Calculations on a neutral aluminum-on-silicon antisite defect in CoAl₆Si₂ (space group P31m) (supercell of 27 atoms) with HSE06 yield a near-Fermi-level density of states (DOS, window half-width ≈ 0.4 eV) of 0.200 states/eV per atom.
With PBEsol, we obtain for substitutional nitrogen on the carbon site (site 2 of 3) in Nb₂Ti₃C₅ (space group R3̄m) (1 of 20 replaced) a near-Fermi-level density of states (DOS, window half-width ≈ 0.4 eV) of 0.302 states/eV per atom.
Calculations on substitutional scandium on the zirconium site in ZrPt₅Sb (space group P4/mmm) (1 of 4 replaced) with HSE06 yield a near-Fermi-level density of states (DOS, window half-width ≈ 0.4 eV) of 0.323 states/eV per atom.
Calculations on RhZnSn (space group F4̄3m) with r²SCAN+SOC yield a near-Fermi-level density of states (DOS, window half-width ≈ 0.4 eV) of 0.442 states/eV per atom.
With HSE12s, we obtain for Mo₇Ag (space group P4/mmm) a near-Fermi-level density of states (DOS, window half-width ≈ 0.4 eV) of 0.673 states/eV per atom.
With r2SCAN, we obtain for a neutral vacant indium site (next to 6 As) in In₃As₂Sb (space group P3̄m1) (supercell of 24 atoms) a near-Fermi-level density of states (DOS, window half-width ≈ 0.4 eV) of 0.469 states/eV per atom.
Calculations on VWRh₆ (space group P6̄m2) with r²SCAN+SOC yield a near-Fermi-level density of states (DOS, window half-width ≈ 0.4 eV) of 0.681 states/eV per atom.
With r2SCAN, we obtain for MgV₂O₄ (space group I4₁/amd) (remark: doubtful: the run may have ended in a false, metastable or unconverged electronic or spin state) a near-Fermi-level density of states (DOS, window half-width ≈ 0.4 eV) of 0.452 states/eV per atom and a maximum spin magnetic moment on a single atom of 1.559 Bohr magnetons. Experimentally, MgV2O4 (I41/amd) has an ordered moment of 0.7 μB (for V, neutron diffraction).
With vdW-DF2, we obtain for RuPtNiAl₃ (space group P4mm) a near-Fermi-level density of states (DOS, window half-width ≈ 0.4 eV) of 0.312 states/eV per atom.
Calculations on substitutional cobalt on the copper site (9-fold site) in SrNi₄Cu₈ (space group I4/mmm) (with 12.5% cobalt) with optB88-vdW yield a near-Fermi-level density of states (DOS, window half-width ≈ 0.4 eV) of 0.813 states/eV per atom, an electron spin polarization in an energy window around EF of -32.36 %, a cell spin magnetic moment of 1.91 Bohr magnetons and a maximum spin magnetic moment on a single atom of 1.443 Bohr magnetons.
Calculations on TiMoSe₂Te₂ (space group P3m1) with MN15-L yield a near-Fermi-level density of states (DOS, window half-width ≈ 0.4 eV) of 0.407 states/eV per atom.
Calculations on TaMo₂ReSe₈ (space group Pmm2) with HSE06 yield a near-Fermi-level density of states (DOS, window half-width ≈ 0.4 eV) of 0.256 states/eV per atom, an electron spin polarization in an energy window around EF of 5.25 % and a maximum spin magnetic moment on a single atom of 0.406 Bohr magnetons.
With HSE06, we obtain for a neutral strontium-on-gold antisite defect in SrPd₃Au₂ (space group P6/mmm) (supercell of 36 atoms) a near-Fermi-level density of states (DOS, window half-width ≈ 0.4 eV) of 0.279 states/eV per atom.
Calculations on substitutional niobium on the tungsten site in ZrWCoSi₂ (space group I4̄m2) (1 of 5 replaced) with vdW-DF-cx yield a near-Fermi-level density of states (DOS, window half-width ≈ 0.4 eV) of 0.903 states/eV per atom, an electron spin polarization in an energy window around EF of -12.48 %, a cell spin magnetic moment of 5.127 Bohr magnetons and a maximum spin magnetic moment on a single atom of 0.795 Bohr magnetons.
Calculations on MgNi₆In₅ (space group C2/m) with HSE06 yield a near-Fermi-level density of states (DOS, window half-width ≈ 0.4 eV) of 0.348 states/eV per atom.
Calculations on a neutral vacant nickel site in Mg₂NiAg (space group P4/mmm) (supercell of 32 atoms) with r2SCAN yield a near-Fermi-level density of states (DOS, window half-width ≈ 0.4 eV) of 0.393 states/eV per atom.
With r²SCAN+SOC, we obtain for Al substituting for Si in LaMo2Si2C (space group P4/mmm) (1 in 8) a near-Fermi-level density of states (DOS, window half-width ≈ 0.4 eV) of 0.470 states/eV per atom.
Calculations on TaNiSi (space group Pnma) with HISS yield a near-Fermi-level density of states (DOS, window half-width ≈ 0.4 eV) of 0.363 states/eV per atom.
Calculations on a neutral magnesium-on-scandium antisite defect (13-fold site) in Mg₃Sc₄Cu (space group P4/mmm) (supercell of 32 atoms) with HSE06 yield a near-Fermi-level density of states (DOS, window half-width ≈ 0.4 eV) of 0.640 states/eV per atom.
Calculations on Al substituting for Zn in Sc4Ru2ZnGa (space group R-3m) (1 in 4) with r2SCAN yield a near-Fermi-level density of states (DOS, window half-width ≈ 0.4 eV) of 0.503 states/eV per atom.
With AM05, we obtain for substitutional phosphorus on the nitrogen site in ZrWN (space group P4/nmm) (1 of 8 replaced) a near-Fermi-level density of states (DOS, window half-width ≈ 0.4 eV) of 0.849 states/eV per atom.
With r²SCAN+SOC, we obtain for substitutional palladium on the iridium site in ZrIr₂Zn (space group Fm3̄m) (1 of 16 replaced) a near-Fermi-level density of states (DOS, window half-width ≈ 0.4 eV) of 0.279 states/eV per atom.
Calculations on substitutional calcium on the hafnium site (15-fold site) in Hf₅Si₃ (space group P6₃/mcm) (1 of 20 replaced) with HSE06 yield a near-Fermi-level density of states (DOS, window half-width ≈ 0.4 eV) of 0.351 states/eV per atom.
Calculations on Sc₂CoAs (space group Amm2) with r2SCAN yield a near-Fermi-level density of states (DOS, window half-width ≈ 0.4 eV) of 0.686 states/eV per atom, an isotropic shear modulus μ (Hill approximation) of 58.27 GPa, an E_VRH of 148.9 GPa, a Poisson's ratio νH in the Hill approximation of 0.277, a longitudinal sound speed in the polycrystalline material of 5.938 km s⁻¹ and a shear sound speed (polycrystalline) of 3.296 km s⁻¹.